Compound  Symmetry  System  observed  Functional  Remark  Result
Ag3Cu3Sn2  Pm  -0.75% biaxial strain in the (001) plane  -  PBEsol  -  DOS within ~0.2 eV of E_F 0.231 states/eV per atom; total energy per atom referenced to zero strain 0.464 meV/atom; average in-plane normal stress (+ tensile, − compressive) -0.658 GPa
TaCrC₂  R3̄m, no. 166  -  -  SCAN  -  net spin moment 0.56 Bohr magnetons per atom
tetragonal BaTiO₃  P4mm, no. 99  -  band gap = 3.3 eV (n-type)  HSE06  -  calculated bandgap 3.22 eV
orthorhombic PtSi  Pnma, no. 62  +3% uniaxial strain along [100]  unstrained PtSi (Pnma): volume = 14.79 Å³/atom (diffraction)  PET-OMAD-S (machine-learned potential)  -  atomic volume 15.0 Å³ per atom
SrHfBi₂Sb₄  P4/mmm, no. 123  -  -  PBE  doubtful: the k-mesh, or the interpolation on it, may be too coarse  N(E_F) 0.695 states/eV per atom
W₂CoAl₅  P4/mmm, no. 123  +1% uniaxial strain along [100]  -  MACE-MPA-0 (machine-learned potential)  -  total energy per atom referenced to zero strain -0.050 meV/atom; tension-positive uniaxial stress -0.109 GPa
Cd₅Zn₂SSe₆  R3m, no. 160  +3% biaxial strain in the (10-10) plane  -  Stillinger-Weber (force field)  -  atomic volume 26.8 Å³ per atom
Al4TeSe2S  P3m1  -  -  PBE+D3(BJ)  -  electron effective mass 0.45 m₀
gamma-P₃N₅  -  -2.4% uniaxial strain along [001]  -  PBEsol  without LO-TO splitting  highest optical phonon frequency at Γ 1163 cm^-1
RbO4I  F-43m  at 6 GPa  RbO4I (I41/a) at ambient pressure: volume = 19.04 Å³/atom (diffraction)  MACE-MPA-0 (machine-learned potential)  -  atomic volume 20.1 Å³ per atom
YSc₂N₃  I4/mmm, no. 139  -  -  PW91  -  G_H 134.1 GPa; Young's modulus (Voigt–Reuss–Hill average) 320.1 GPa; C11 358.3 GPa; C12 69.29 GPa; C13 92.54 GPa; C33 341.2 GPa
HfZrS₄  P3̄m1, no. 164  -1.6% uniaxial strain along [1-100]  -  PBE+D3(BJ)  without LO-TO splitting  highest optical phonon frequency at Γ 351 cm^-1
AlB₂N₃  C2/m, no. 12  -  -  rev-vdW-DF2  -  atomic volume 10.3 Å³ per atom
CuAlAsCl  R3m, no. 160  +2.4% biaxial strain in the (0001) plane  -  PBEsol+U  -  electron effective mass 0.19 m₀
CdS  P3m1, no. 156  -3% biaxial strain in the (0001) plane  -  r2SCAN  -  strain component in the direction normal to (0001) 2.797 %
CdHgSTe  R3m, no. 160  +1.5% shear strain between [1-100] and [0001]  -  PBEsol  -  total energy per atom referenced to zero strain 0.238 meV/atom; stress in shear 0.171 GPa